DFT results

Task: estimate the PBEsol result for Ba3Al3Ge2SbO14 [P321] (on the lattice of Ba3Ga3Ge2SbO14).
Answer: total (electronic + ionic) dielectric constant 10.6

Task: estimate the PBEsol result for CoRh3Sn8 [P422].
Answer: density of states N(E) averaged over approximately EF ± 0.4 eV 0.438 states/eV per atom

Task: estimate the HSE06 result for AlInGa4P2As4 [C222].
Answer: ΔHf -0.47 eV atom⁻¹

Q: What does WC give for MgAl2Se4 [I-42m]?
A: The ΔHf is -0.95 eV atom⁻¹.

Task: estimate the HSE06 result for Pb3HgS4 [P4/mmm] (remark: without LO-TO splitting).
Answer: highest Γ-point phonon frequency 276 1/cm

Q: What does CAM-B3LYP+SOC give for TiGeP2O [Cc]?
A: The computed direct band gap is 4.368 eV, the Hill-averaged shear modulus GH is 18.68 GPa, the Hill Young's modulus EH is 44.28 GPa, the νH is 0.185, the polycrystalline longitudinal sound velocity is 4.069 km/s and the speed of sound (shear waves, polycrystal) is 2.530 km/s.

Q: What does EAM (force field) give for Cu3PtNi2 [P3m1]?
A: The bulk modulus B is 147 GPa.

Task: estimate the PBEsol result for Ti3VCN3 [P4mm].
Answer: average volume per atom 9.2 Å³ per atom

Task: estimate the LDA result for Na3TeF [Pm-3m] (at 6 GPa).
Answer: computed energy band gap 2.92 eV

Task: estimate the WC result for Rb3K3OTe2 [Fmm2].
Answer: hole effective mass (harmonic mean over directions) 0.648 mₑ

Q: What does PBEsol give for Fe3GaAl2 [P4/mmm]?
A: The bulk modulus B is 192 GPa.

Q: What does PET-OMAD-S (machine-learned potential) give for AgZrTa [Cmme]?
A: The average volume per atom is 18.6 Å³ per atom.

Task: estimate the Stillinger-Weber (force field) result for zinc-blende CdS [F-43m].
Answer: average volume per atom 24.8 Å³ per atom
In experiments on it, the volume is 24.81 Å³/atom (diffraction).

Task: estimate the HSE06 result for chalcostibite CuSbS2 (at 8 GPa).
Answer: computed energy band gap 1.48 eV
When CuSbS2 (Pnma) at ambient pressure is measured, the band gap is 1.5 eV (approximate).

Task: estimate the r2SCAN result for CsK3H4 [I4/mmm] (at 1.5 GPa).
Answer: lowest optical-branch frequency at the BZ center (negative for an imaginary mode) 46.27 1/cm, direction-averaged optical dielectric constant 2.759, direction-averaged n(0) 1.661 and signed birefringence (nε − nω) -0.009

Q: What does GLLB-SC give for ordered Ga0.25Al0.75N [P-4m2] (+2% biaxial strain in the (100) plane, other dimensions held)?
A: The computed direct band gap is 4.836 eV.
Measurements on Ga0.25Al0.75N (alloy, wurtzite, P63mc) find a band gap of 5.25 eV (film, 300 K, deep-UV photoluminescence).

Q: What does LDA give for ScGa2N3 [Immm] (remark: doubtful: it includes the strain energy of another functional's geometry)?
A: The ΔHf is -1.18 eV atom⁻¹.

Task: estimate the LDA result for Zn5Al2S8 [I-4m2].
Answer: computed direct band gap 2.088 eV

Task: estimate the LDA result for zinc-blende ZnSe [F-43m].
Answer: computed direct band gap 1.040 eV
Measurements on it find a band gap of 2.7 eV (p-type).

Q: What does LDA give for CaCo3B2 [P6/mmm]?
A: The density of states N(E) averaged over approximately EF ± 0.2 eV is 0.337 states/eV per atom.

Task: estimate the PET-OMat-S+D3(BJ) (machine-learned potential) result for hexagonal delafossite ScCuO2 (+1% uniaxial strain along [0001]).
Answer: strain energy 1.228 meV per atom and applied uniaxial stress (σ > 0 for tension) 3.095 GPa

Task: estimate the r2SCAN+D3(BJ) result for BiSeBr [P21/m].
Answer: computed direct band gap 1.845 eV
As measured, BiSeBr (Pnma) has a smallest direct gap of 1.54 eV (film, room-temperature photoluminescence peak).

Task: estimate the PBEsol result for Li2Ba2PAs [P-6m2].
Answer: second-order elastic constant C13 25.27 GPa, second-order elastic constant C33 62.74 GPa, second-order elastic constant C44 32.13 GPa, νH 0.206, polycrystalline longitudinal sound velocity 4.349 km/s and speed of sound (shear waves, polycrystal) 2.646 km/s

Q: What does PET-OMat-S (machine-learned potential) give for In2Ga2AsP2Sb [P2]?
A: The polycrystalline longitudinal sound velocity is 4.406 km/s, the speed of sound (shear waves, polycrystal) is 2.505 km/s and the Debye temperature ΘD from the average sound velocity is 277.7 K.